Computed values

When Nb2WTa2 (I4mm) is calculated with PET-OMat-S (machine-learned potential) (remark: without LO-TO splitting), the highest phonon wavenumber at q = 0 (without LO–TO splitting) is 206 cm-1. When Mo5Sc (C2/m) (+1.5% (001) biaxial strain) is calculated with PBEsol (remark: without LO-TO splitting), the highest phonon wavenumber at q = 0 (without LO–TO splitting) is 288 cm-1. When ordered Si0.5Sn0.5 (P63mc) (-0.5% (0001) biaxial strain) is calculated with LDA (remark: without LO-TO splitting), the highest phonon wavenumber at q = 0 (without LO–TO splitting) is 362 cm-1. We ran r2SCAN on Co3Mo (P63/mmc) (in the MoRh3 lattice) (remark: doubtful; without LO-TO splitting) and found that its highest phonon wavenumber at q = 0 (without LO–TO splitting) is 182 cm-1. When Sn2HfO6 (P-31m) (+2.4% uniaxial strain parallel to [0001]) is calculated with r2SCAN (remark: without LO-TO splitting), the highest phonon wavenumber at q = 0 (without LO–TO splitting) is 717 cm-1. We ran r2SCAN on ordered Ga0.2Al0.8N (Immm) (+3% uniaxial strain parallel to [010]) (remark: without LO-TO splitting) and found that its highest phonon wavenumber at q = 0 (without LO–TO splitting) is 813 cm-1. When L12 Al3Ti (Pm-3m) (-0.5% uniaxial strain parallel to [110]) is calculated with PBEsol (remark: without LO-TO splitting), the highest phonon wavenumber at q = 0 (without LO–TO splitting) is 357 cm-1. We ran r2SCAN on ilmenite TiMgO3 (-3.6% uniaxial strain parallel to [1-100]) (remark: without LO-TO splitting) and found that its highest phonon wavenumber at q = 0 (without LO–TO splitting) is 734 cm-1. As measured, unstrained TiMgO3 (R-3) has a highest zone-centre phonon of 714 cm⁻¹ (powder, 293 K, Raman spectroscopy). We ran MACE-MPA-0 (machine-learned potential) on Rh4Nb4SbP3 (P-43m) (remark: without LO-TO splitting) and found that its highest phonon wavenumber at q = 0 (without LO–TO splitting) is 231 cm-1. We ran HSE06 on IrPt2 (P-3m1) (remark: without LO-TO splitting) and found that its highest phonon wavenumber at q = 0 (without LO–TO splitting) is 171 cm-1. When GaB2As3 (P3m1) is calculated with MACE-MPA-0 (machine-learned potential) (remark: without LO-TO splitting), the highest phonon wavenumber at q = 0 (without LO–TO splitting) is 459 cm-1. When Pt2LaSrGe6 (Amm2) is calculated with PET-OMat-S (machine-learned potential) (remark: without LO-TO splitting), the highest phonon wavenumber at q = 0 (without LO–TO splitting) is 241 cm-1. When ScTe (P63/mmc) (-0.8% (0001) biaxial strain) is calculated with HSE06 (remark: without LO-TO splitting), the highest phonon wavenumber at q = 0 (without LO–TO splitting) is 227 cm-1. When MoV3Si2 (Cmmm) is calculated with r2SCAN (remark: without LO-TO splitting), the highest phonon wavenumber at q = 0 (without LO–TO splitting) is 395 cm-1. We ran PET-OMat-S (machine-learned potential) on V6IrGa (Pm-3) (remark: without LO-TO splitting) and found that its highest phonon wavenumber at q = 0 (without LO–TO splitting) is 315 cm-1. We ran PBEsol on chalcopyrite InAgTe2 (-2.4% (100) biaxial strain, out-of-plane dimension fixed) (remark: without LO-TO splitting) and found that its highest phonon wavenumber at q = 0 (without LO–TO splitting) is 178 cm-1. When unstrained InAgTe2 (I-42d) is measured, the highest zone-centre phonon is 168 cm⁻¹ (far-infrared reflectivity). We ran PBEsol on RhAgS2 (R-3m) (remark: without LO-TO splitting) and found that its highest phonon wavenumber at q = 0 (without LO–TO splitting) is 404 cm-1. We ran r2SCAN on Cu2ZnSiSe2Te2 (Fmm2) (remark: without LO-TO splitting) and found that its highest phonon wavenumber at q = 0 (without LO–TO splitting) is 371 cm-1. We ran HSE06 on InNiRhHg (F-43m) (remark: without LO-TO splitting) and found that its highest phonon wavenumber at q = 0 (without LO–TO splitting) is 177 cm-1. We ran HSE06+D3(BJ) on CuBrCl (P21/m) (remark: doubtful; without LO-TO splitting) and found that its highest phonon wavenumber at q = 0 (without LO–TO splitting) is 305 cm-1. We ran rev-vdW-DF2 on YSi2 (P6/mmm) (remark: without LO-TO splitting) and found that its highest phonon wavenumber at q = 0 (without LO–TO splitting) is 396 cm-1. We ran CAM-B3LYP on Cu2CdGeS2Se2 (Fmm2) (-3.6% biaxial strain in the (001) plane, other dimensions held) (remark: without LO-TO splitting) and found that its highest phonon wavenumber at q = 0 (without LO–TO splitting) is 403 cm-1. We ran HSE06 on TaCoGe (P4/nmm) (+1.5% uniaxial strain along [001]) (remark: without LO-TO splitting) and found that its highest phonon wavenumber at q = 0 (without LO–TO splitting) is 338 cm-1. When CaPb3Se4 (Cmmm) is calculated with PET-MAD-S 1.6 (machine-learned potential) (remark: without LO-TO splitting), the highest phonon wavenumber at q = 0 (without LO–TO splitting) is 178 cm-1.